Simulation summary

Mg2Pd5P2 (P4/mmm); a learned potential, on a structure that the potential relaxed and DFT didn't; volume after relaxation with a machine-learning interatomic potential instead of DFT: 15.04 Å^3/atom; formation energy from a machine-learning potential on its own relaxed structure without DFT relaxation: -0.680 eV atom⁻¹; energy relative to competing phases from a machine-learning potential, on a geometry optimized with the potential but not with DFT: -4 meV per atom
lead iodide (Fm3̄m, #225); the relaxation of a second structure type (r2SCAN); DFT band gap in the rutile structure: 2.37 eV
Sr₂BiFeO₆ (P2₁/c, #14); r2SCAN+U; volume: 13.3 Å^3/atom
Pb₃Cu₈O₁₆ (P4̄, #81); DFT (r2SCAN); volume: 11.5 Å^3/atom
Co₃Ge (P6₃/mmc, #194); DFT (r2SCAN) (remark: the magnetic order is undecided); largest local moment: 1.56 Bohr magnetons; μ_0M_s: 1.13 T; absolute DOS spin polarization at E_F: 49 %; E(lowest non-FM order) − E(FM): 2 meV per magnetic atom
VCr2Cu (Cmme); DFT (r2SCAN); volume: 12.7 Å^3/atom
Fe₂MoO₆ (P6₃/m, #176); r2SCAN+U; volume: 13.6 Å^3/atom
Ge₃Se₇ (Cc, #9); r2SCAN+rVV10; formation energy: -0.26 eV atom⁻¹
molybdenum mononitride (P3m1, #156); DFT (r2SCAN); volume: 10.0 Å^3/atom; vs measured: MoN (P63mc): volume 10.01 Å³/atom (diffraction)
Be2AlO2N (P-3m1); DFT (r2SCAN); volumetric mass density: 3.34 g/cm^3; ΔE vs. competing phases: 121 meV per atom; crystal binding energy relative to isolated atoms: 6.02 eV atom⁻¹
beta′-molybdenum trioxide; r2SCAN+U; volume: 13.4 Å^3/atom; vs measured: volume 13.18 Å³/atom (diffraction)
HgSc2SiO6 (C2/c); r2SCAN+rVV10; formation energy: -2.90 eV atom⁻¹